Calculated properties

Bi2CaMg2 (P-3m1, No. 164) by PET-OMat-S (machine-learned potential) → incompressibility 35 GPa [experimental value: bulk modulus = 36 GPa (resonant ultrasound spectroscopy)]
ordered MoS0.5Se1.5 (P-3m1, No. 164), P-3m1-type order, 5% pairs of dissimilar atoms by PET-OMat-S+D3(BJ) (machine-learned potential) → volume per atom 19.2 A^3/atom
GaN3ScY (P3m1, No. 156) by GGA-PBEsol → calculated lowest direct bandgap 1.717 eV
Co2OF2 (C2/m) by rev-vdW-DF2 → d_avg (Co site to first-shell neighbours) 1.950 Å